Simulation summary

Within HSE06+D3, Hf3S5Se in Cm (under +1.5% shear between [010] and [100]) is found to have a calculated lowest direct bandgap of 1.904 eV, a hole eff. mass (directional harmonic avg.) of 0.343 m₀, an E_strain of 0.300 meV/atom and a shear stress τ of 0.268 GPa. In experiments on unstrained Hf3S5Se (alloy, P-3m1), the band gap is 1.73 eV (300 K, optical absorption edge).
Within r2SCAN meta-GGA, Hg5SeTe4 in I-4m2 is found to have an E_f of -0.20 eV per atom.
ZnGeS3 in R-3 was studied in r2SCAN meta-GGA, where its hole eff. mass (directional harmonic avg.) equals 0.466 m₀.
Within DFT (PBEsol), Heusler FeCo2Ge in Fm-3m (+1% (001) biaxial strain) is found to have a mean Fermi velocity ⟨vF⟩ of 2.049 10⁵ m/s, a near-EF spin polarization of -68.25 %, a maximum local spin moment of 2.757 μB, an E_strain of 1.274 meV/atom and an average in-plane stress (tensile positive) of 1.816 GPa.
CaSb2RuO6 in R3 (under uniaxial strain of -3% in the [0001] direction) was studied in r2SCAN meta-GGA, where its calculated bandgap equals 0.00 eV.
Within r2SCAN meta-GGA, Mg2SiGeO6 in P1 (under uniaxial strain of +0.75% in the [001] direction) is found to have a conduction-band effective mass of 0.44 m₀.
PdSi3P4 in I-42m was studied in DFT (PBEsol) (remark: doubtful: the gap is so narrow that the bands may be inverted), where its hole eff. mass (directional harmonic avg.) equals 0.245 m₀.
Within DFT-LDA, MgAlNO in Pmc21 (remark: doubtful: it includes the strain energy of another functional's geometry) is found to have an E_f of -2.36 eV per atom.
Within OFR2, Ta5Fe4Co in P4/mmm is found to have a density of states N(E) averaged over approximately EF ± 0.2 eV of 0.695 states/eV per atom, a near-EF spin polarization of 65.37 % and a maximum local spin moment of 1.379 μB.
MnFe8Pd2Ni in Pmm2 (+2.4% uniaxial strain along [001]) was studied in HISS, where its magnetization M equals 2.46 μB/atom.
Within r2SCAN meta-GGA, Ba2GaO3Br in P4/nmm is found to have a calculated lowest direct bandgap of 2.580 eV.
Sc2MnFeIr2Al2 in P-4m2 was studied in PET-OMat-S (machine-learned potential), where its min. optical phonon freq. at Γ (imag. as negative) equals 70.29 cm^-1.
Within DFT (PBEsol), La3AuO6 in P2/m (remark: without LO-TO splitting) is found to have a maximum zone-center phonon frequency (no LO-TO splitting) of 628 cm^-1.
gurimite (Ba3V2O8) (+2% (0001) biaxial strain) was studied in AM05, where its calculated bandgap equals 3.80 eV. In experiments on unstrained Ba3V2O8 (rhombohedral, R-3m), the optical gap is 4.0 eV (fundamental absorption boundary, optical absorption).
Within r2SCAN meta-GGA, SrY4S5 in R-3m (on the lattice of SrY4Se5) (remark: doubtful: the k-mesh, or the interpolation on it, may be too coarse) is found to have a density of states N(E) averaged over approximately EF ± 0.2 eV of 0.355 states/eV per atom.
SnGeSi4N8 in Pm was studied in GFN1-xTB (tight binding), where its conduction-band effective mass equals 1.52 m₀.
Within DFT (PBEsol), La2P in I4/mmm is found to have an average volume per atom of 26.0 Å³ per atom.
Ag2CuAl4 in R-3m (with the lattice vectors of Ni2CuAl4) was studied in r2SCAN meta-GGA, where its density of states N(E) averaged over approximately EF ± 0.2 eV equals 0.147 states/eV per atom.
C5H10N10O2 in P-1 was studied in r2SCAN+D3(BJ), where its calculated lowest direct bandgap equals 3.603 eV.
Within HISS, LaNi2Ga in P63/mmc is found to have a min. optical phonon freq. at Γ (imag. as negative) of 48.28 cm^-1.
Within r2SCAN meta-GGA, ZrTi2Ta6 in C2/m (remark: without LO-TO splitting) is found to have a maximum zone-center phonon frequency (no LO-TO splitting) of 195 cm^-1.
Within PET-OMAD-S (machine-learned potential), LaOs2Cd2C in P4/mmm (remark: without LO-TO splitting) is found to have a maximum zone-center phonon frequency (no LO-TO splitting) of 480 cm^-1.
Ge2Si3C2 in R3m (at a pressure of 3 GPa) was studied in r2SCAN meta-GGA, where its unit-cell edge length a equals 3.408 Å, its c-axis length equals 61.01 Å, its calculated density equals 4.116 g/cm3, its average nearest-neighbor distance equals 2.034 Å, its minimum distance from Ge to its nearest neighbors equals 1.968 Å and its longest Ge bond length in the first coordination shell equals 2.353 Å.
NbGeO4 in I-4 (with the lattice vectors of VGeO4) was studied in optB86b-vdW, where its density of states N(E) averaged over approximately EF ± 0.2 eV equals 0.499 states/eV per atom.
Within PET-OMAD-S (machine-learned potential), Ga4Al2N5Sb in Cm (remark: doubtful: it relaxed to a cell whose proportions differ from the given one's by over 8%; without LO-TO splitting) is found to have a maximum zone-center phonon frequency (no LO-TO splitting) of 716 cm^-1.
Within DFT-LDA, UNi4In in F-43m is found to have a magnetization M of 0.00 μB/atom.
Within r2SCAN+SOC, CaInSn in P63/mmc (at a pressure of 1.5 GPa) is found to have a density of states N(E) averaged over approximately EF ± 0.2 eV of 0.311 states/eV per atom.
InGa6P3As4 in R3m (+1% (0001) biaxial strain) was studied in r2SCAN meta-GGA, where its unit-cell edge length a equals 4.027 Å, its c-axis length equals 68.13 Å, its calculated density equals 4.820 g/cm3, its average nearest-neighbor distance equals 2.416 Å, its minimum distance from P to its nearest neighbors equals 2.353 Å and its longest P bond length in the first coordination shell equals 2.506 Å.
Within DFT (PBEsol), Al5N3As2 in C2 is found to have a min. optical phonon freq. at Γ (imag. as negative) of 148.8 cm^-1.
C14H18Br2N2Pd in P-1 was studied in rVV10 (remark: doubtful), where its hole eff. mass (directional harmonic avg.) equals 4.345 m₀.
Within optPBE-vdW, CsVI6 in F-43m is found to have a density of states N(E) averaged over approximately EF ± 0.2 eV of 1.315 states/eV per atom, a near-EF spin polarization of 61.48 % and a maximum local spin moment of 0.986 μB.
Within r2SCAN meta-GGA, Ta2Co2Ag in P4/mbm is found to have a density of states N(E) averaged over approximately EF ± 0.2 eV of 0.670 states/eV per atom, a VRH shear modulus G of 85.12 GPa, a Hill-averaged Young's modulus of 224.8 GPa, a single-crystal elastic constant C11 of 284.7 GPa, a single-crystal elastic constant C12 of 165.3 GPa and a single-crystal elastic constant C13 of 156.6 GPa.